Simulation summary

* Ge2BiSbTe5 [R3m, No. 160]: r2SCAN+rVV10 unit-cell parameter a 4.240 Å, length of lattice vector c 53.98 Å
* bismuth oxyselenide (Bi2O2Se) [I4/mmm, No. 139], (100) face, 3.9-Å-thick slab: PBE0 calculated E_g (direct) 2.983 eV
* stishovite (SiO2) [P42/mnm], (100) surface, 14.7 Å film: non-SCC DFTB (tight binding) surface energy σ 0.88 J/m²; vs experiment: SiO2 (phase not stated): mean surface energy 0.287 J/m² (surface free energy in vacuo)
* BN [Fmm2], sheet, 3 layers: HSE06@PBE electron affinity χ 1.39 eV; vs experiment: BN (cubic, F-43m): electron affinity -0.3 eV
* YSc2InN4 [I-4m2], (100) surface, 6.9 Å film: RPBE IP 3.29 eV
* half-Heusler LuNiSb (110) surface, 10.9-Å-thick slab: optB88-vdW WF 3.84 eV
* NbVN2 [P3m1, No. 156]: DFT (PBEsol) unit-cell parameter a 3.069 Å, length of lattice vector c 5.690 Å, ρ_calc 6.148 g/cm3, average nearest-neighbor distance 1.891 Å, avg. distance from Nb to its 4 NNs 2.076 Å
* boron arsenide (BAs), Si-for-B substitution (Si_B) in a sheet, site fraction 1/16: HSEsol (remark: doubtful: the step to a band edge, which was taken from another method's bands, may not hold here) IP 5.39 eV
* MgCuSe2 [Pmn21], (100) surface, 4.0 Å film: DFT-LDA WF 5.73 eV
* Co2ZrSi2 [I4/mmm, No. 139], neutral Si vacancy (V_Si), 25-atom simulation cell, with respect to the elemental phases: PET-OMat-S (machine-learned potential) energy of formation 3.30 eV
* GaAlN2 (11-20) surface [P3m1, No. 156], 6.3-Å-thick slab: PBE0@PBE IP 7.12 eV
* NbSe2Br2 [P-1, No. 2], nanosheet, layer number N = 1: HSE06 hybrid DFT electron affinity χ 3.86 eV
* copper (Cu), (111) face, 6.2-Å-thick slab: DFT (PBEsol) WF 4.88 eV; vs experiment: work function 4.86 eV (single crystal, (111) face, photoelectric)
* CrCo2Si [Fm-3m, No. 225]: DFT (PBEsol) (remark: doubtful: the average over energy may be far from the value at the Fermi level itself, and can even change the other way) near-E_F spin polarization 95.73 %
* Sb2S3 [R-3m], sheet, 3 layers: r2SCAN meta-GGA IP 5.58 eV
* MgCdZn2Te4 (010) surface [Cm, No. 8], 11.0-Å-thick slab: DFT-LDA calculated energy band gap 1.66 eV
* Ba2IrO4 [I4/mmm], neutral O vacancy (next to 2 Ir), 35-atom cell: r2SCAN+D3(BJ)-ATM density of states N(E) averaged over approximately E_F ± 0.4 eV 0.480 states/eV per atom
* TaSiC2 [R3m], (11-20) surface, 4.8 Å film: r2SCAN meta-GGA average nearest-neighbor distance 1.888 Å, film thickness measured between the outermost atomic centers 3.370 Å, shortest interatomic contact 1.811 Å
* cubic potassium hexabromoplatinate (111) surface, 11.5-Å-thick slab: r2SCAN meta-GGA electron affinity χ 4.98 eV
* RuCuAl4 (100) surface [I422, No. 97], 8.9-Å-thick slab: rev-vdW-DF2 WF 4.40 eV
* Al4PBi2Sb [P3m1, No. 156]: PET-OMAD-S (machine-learned potential) ΔH_f -0.04 eV per atom
* InGa2AlP3Sb [Pm, No. 6]: DFT (PBEsol) mixing enthalpy with respect to R3m In3AlP3Sb and R3m Ga3AlP3Sb 19.84 meV per atom
* HfCoNiSi2 [C2/m, No. 12]: r2SCAN meta-GGA volume 13.2 A^3/atom
* Bi3SbTe6 [Cm, No. 8]: PBE0@PBE calculated E_g (direct) 0.907 eV
* molybdenum (Mo), substitutional Cr (Cr_Mo), site fraction 1/32: DFT (PBE) density of states N(E) averaged over approximately E_F ± 0.4 eV 0.672 states/eV per atom
* Sc2AlGaO6 [R3, No. 146]: DFT (PBEsol) mixing enthalpy with respect to R3 Sc3GaO6 and R3 Al3GaO6 16.24 meV per atom
* ruthenium(III) oxide (Ru2O3) [C2/c, No. 15]: DFT (PBE) ΔH_f -0.74 eV per atom
* C54 titanium disilicide [Fddd, No. 70]: PET-MAD-S 1.6 (machine-learned potential) ΔH_f -0.53 eV per atom; vs experiment: formation enthalpy -171 kJ/mol (solute-solvent drop calorimetry)
* FeCoB [Fmmm, No. 69], neutral antisite Co on the Fe sublattice (Co_Fe), 36-atom simulation cell, with respect to the elemental phases: DFT (PBEsol) energy of formation 0.15 eV
* tungsten disulfide (WS2) [P6_3/mmc, No. 194], nanosheet, layer number N = 1: PBE+D3(BJ) cleavage energy E_cl 0.56 J/m²
* BaAl4 [I4/mmm, No. 139], Rb-for-Ba substitution (Rb_Ba), site fraction 1/5: PET-MAD-S 1.6 (machine-learned potential) substitutional energy 1.95 eV
* brookite titanium dioxide (010) surface, 9.3-Å-thick slab: DFT (PBE) surface energy σ 0.80 J/m²; vs experiment: TiO2 (brookite, Pbca): mean surface energy 1 J/m² (calorimetry)